Computed values

r2SCAN meta-GGA predicts that MnNa5O4 (space group No. 31) has a magnetic moment per atom of 0.4 μB per atom.
LDA+U gives TiZrMn2O6 (space group No. 146) ((0001)-plane biaxial strain: +1.2%) (remark: not the ground state) a magnetic moment per atom of 1.0 μB per atom.
DFT (PBEsol) gives a sheet of VOBr (+1% biaxial strain in its plane) a magnetic moment per atom of 0.7 μB per atom.
DFT (PBE) gives tetragonal La2CoO4 (space group I4/mmm) (spins alternating (001) planes) a magnetic moment per atom of 0.0 μB per atom.
r2SCAN+rVV10 predicts that ReMo3S4Se4 (space group No. 156) has a magnetic moment per atom of 0.1 μB per atom.
DFT (PBE) predicts that eskolaite (chromium(III) oxide) (external pressure of 10 GPa) has a magnetic moment per atom of 0.0 μB per atom.
DFT (PBEsol) predicts that TiBiSc2O6 (space group R3) has a magnetic moment per atom of 0.1 μB per atom.
DFT-LDA gives VSbO3 (space group No. 99) (remark: not the ground state) a magnetic moment per atom of 0.0 μB per atom.
DFT (PBEsol) predicts that ordered GdSe0.5Te0.5 (space group No. 166) has a magnetic moment per atom of 0.0 μB per atom.
BLYP predicts that Fe3Sn (space group P63/mmc) (spins alternating (0001) planes) has a magnetic moment per atom of 0.0 μB per atom. In experiments on Fe3Sn (P63/mmc), the saturation moment per atom is 1.7 μB (single crystal, 2 K, SQUID magnetometry).
DFT (PBEsol) predicts that NiCo6Ru (space group No. 6) (uniaxial strain ε = -0.75% along [001]) has a magnetic moment per atom of 1.2 μB per atom.
DFT (PBE) predicts that TiHfCr2N4 (space group No. 10) has a magnetic moment per atom of 0.5 μB per atom.
RPBE gives NbRuBa2O6 (space group No. 123) ((001)-plane biaxial strain: +3%) a magnetic moment per atom of 0.1 μB per atom.
DFT (PBE) predicts that SnMn3 (space group No. 194) (ferromagnetic) has a magnetic moment per atom of 1.2 μB per atom.
DFT (PBE) gives TlFe3Se3 (space group No. 176) a magnetic moment per atom of 0.9 μB per atom.
DFT (PBE) gives PtNi2Fe (space group No. 47) a magnetic moment per atom of 1.1 μB per atom.
DFT (PBEsol) gives PbVCs2Cl6 (space group No. 225) (fixed Cs2VPbBr6 cell) a magnetic moment per atom of 0.3 μB per atom.
DFT (PBE) gives MnCdTe2 (space group No. 115) a magnetic moment per atom of 0.0 μB per atom.
DFT (PBE) gives Na4Cr4PAs3 (space group Pmm2) (+0.8% uniaxial strain along [001]) a magnetic moment per atom of 0.8 μB per atom.
r2SCAN meta-GGA predicts that MnK3Rb3O4 (space group No. 186) has a magnetic moment per atom of 0.0 μB per atom.
r2SCAN meta-GGA gives CuV2S4 (space group Fd-3m) a magnetic moment per atom of 0.4 μB per atom.
PBE+U predicts that PbFe2Mn2O8 (space group No. 14) has a magnetic moment per atom of 0.2 μB per atom.
WC gives 2H-barium manganite (space group No. 194) (ferromagnetic) a magnetic moment per atom of 0.6 μB per atom.
DFT (PBEsol) gives GaCo3Fe2 (space group No. 123) ((100)-plane biaxial strain: -3%) a magnetic moment per atom of 1.6 μB per atom.
PBE+U gives NiCu2F6 (space group No. 136) a magnetic moment per atom of 0.0 μB per atom.
rSCAN predicts that TiWAl10 (space group P312) has a magnetic moment per atom of 0.1 μB per atom.
DFT (PBE) predicts that Ca2TiMnO6 (space group P4/mmm) (remark: not the ground state) has a magnetic moment per atom of 0.3 μB per atom.
DFT-LDA predicts that TiPS3 (space group R-3) has a magnetic moment per atom of 0.1 μB per atom.
r2SCAN meta-GGA predicts that Cs3Mn2O4 (space group Fddd) has a magnetic moment per atom of 1.0 μB per atom.
DFT (PBEsol) gives MnCo3 (space group R-3m) a magnetic moment per atom of 2.0 μB per atom. Experiment gives Co0.75Mn0.25 (alloy, Fm-3m) a saturation moment per atom of 0.5 μB (magnetisation).
DFT (PBE) gives HfCr2CN2 (space group No. 156) a magnetic moment per atom of 0.7 μB per atom.
PBE+U gives Gd3AsO7 (space group No. 20) a magnetic moment per atom of 0.0 μB per atom.